Simulation summary

| Crystal | Space group | System | Theory | Remark | Result | experiment |
|---|---|---|---|---|---|---|
| CrBr3 | - | sheet | DFT-LDA | - | max. atomic spin moment m_s 3.170 μ_B | - |
| ordered InP0.25As0.25Sb0.5 | P3m1, No. 156 | - | DFT (PBEsol) | without LO-TO splitting | highest-frequency Γ mode without LO–TO splitting 298 cm-1 | - |
| In1 N3 Sc2 | P-3m1, No. 164 | (0001)-plane biaxial strain: +1% | r2SCAN+D3(BJ) | - | energy relative to the unstrained structure 3.465 meV atom⁻¹; mean in-plane stress σ_∥ (positive = tensile) 4.683 GPa | - |
| Gd2CuO4 | I4/mmm | - | r2SCAN meta-GGA | - | max. atomic spin moment m_s 6.747 μ_B | - |
| TiVO4 | P-421m | +1.5% biaxial strain in the (001) plane | DFT (PBEsol) | - | N(E) within ~0.4 eV of E_F 0.399 states/eV per atom; spin polarization P close to the Fermi level 79.45 %; max. atomic spin moment m_s 0.917 μ_B; energy relative to the unstrained structure 5.029 meV atom⁻¹; mean in-plane stress σ_∥ (positive = tensile) 5.613 GPa | - |
| Ga1 S1 | P-6m2, No. 187 | - | HSE06@PBE | - | calculated energy gap 2.37 eV | Ga1 S1 (P63/mmc): band gap = 2.5 eV |
| SnZnS2 | P-6m2 | on the lattice of SnZnSe2 | rev-vdW-DF2 | - | average nearest-neighbor distance 2.496 Å; mean bond length between the S site and its 3 nearest neighbours 2.496 Å | - |
| Al1 C2 Nb1 | R-3m, No. 166 | - | DFT (PBE) | - | ρ_calc 5.666 g/cm³; average nearest-neighbor distance 2.186 Å; a-axis length 3.124 Å; c-axis lattice parameter 14.97 Å; mean bond length between the Al site and its 6 nearest neighbours 2.180 Å | - |
| NbTaSi2 | Amm2 | - | PET-OMAD-S (machine-learned potential) | - | incompressibility 173 GPa | - |
| Si-III | - | - | RPBE | - | atomic volume 18.9 Å³/atom | volume = 18.26 Å³/atom (diffraction) |
| Bi1 K1 O6 Zr2 | C2/m, No. 12 | under biaxial strain of +1.5% in the (010) plane, other dimensions fixed | DFT (PBE) | - | directionally averaged hole effective mass (harmonic mean) 0.696 m_e; energy relative to the unstrained structure 4.883 meV atom⁻¹; mean in-plane stress σ_∥ (positive = tensile) 2.695 GPa | - |
| beta′-NbRu | - | -1.2% axial strain in the [110] direction | DFT (PBEsol) | - | atomic volume 15.4 Å³/atom | unstrained NbRu (P4/mmm): volume = 15.21 Å³/atom (diffraction) |
| WMo3Se7Te | P3m1 | - | PBE+D3(BJ) | - | atomic volume 20.3 Å³/atom | - |
| ordered Ba0.5Ca0.5TiO3 | Fm-3m, No. 225 | - | PET-MAD-S 1.6 (machine-learned potential) | - | atomic volume 12.1 Å³/atom | - |
| Fe2 Ga1 O4 | Imma, No. 74 | - | WC | - | max. atomic spin moment m_s 3.632 μ_B | - |
| ordered CdTe0.5S0.5 | P-4m2, No. 115 | - | DFT (PBE) | - | E_form -0.51 eV/atom | - |
| ordered MnTe0.5Se0.5 | R-3m, No. 166 | - | DFT (PBEsol) | - | max. atomic spin moment m_s 3.880 μ_B | - |
| Y3InGa3AlN8 | Pm | +1% uniaxial strain along [001] | DFT (PBE) | - | electron band mass 0.22 m_e | - |
| Cr4AlS8 | F-43m | on the lattice of Mo4AlS8 | DFT (PBEsol) | - | N(E) within ~0.4 eV of E_F 0.629 states/eV per atom; spin polarization P close to the Fermi level -11.67 %; max. atomic spin moment m_s 1.961 μ_B | - |
| ordered PbHf0.5Ti0.5O3 | I4/m, No. 87 | (001)-plane biaxial strain: +1.6% | DFT (PBE) | - | energy relative to the unstrained structure 5.800 meV atom⁻¹; mean in-plane stress σ_∥ (positive = tensile) 4.306 GPa | - |
| N3 V1 Zr2 | P-3m1, No. 164 | - | MS2 | doubtful | N(E) within ~0.2 eV of E_F 0.512 states/eV per atom | - |
| LuBiAl2O6 | P4/mmm | on the lattice of LaBiAl2O6 | HSE06 hybrid DFT | - | calculated smallest direct gap 3.912 eV | - |
| Mo3 Nb1 S6 Se2 | P3m1, No. 156 | - | PBE+D3(BJ) | - | ρ_calc 5.580 g/cm³; average nearest-neighbor distance 2.437 Å; a-axis length 3.218 Å; c-axis lattice parameter 24.25 Å; mean bond length between the Mo site and its 6 nearest neighbours 2.447 Å | - |
| L12 Ni3Pt | Pm-3m | +2.25% biaxial strain in the (001) plane | DFT (PBE) | - | ρ_calc 12.41 g/cm³; average nearest-neighbor distance 2.580 Å; minimum distance from Ni to its nearest neighbors 2.580 Å; longest Ni bond length in the first coordination shell 2.642 Å; out-of-plane strain normal to (001) -2.631 % | - |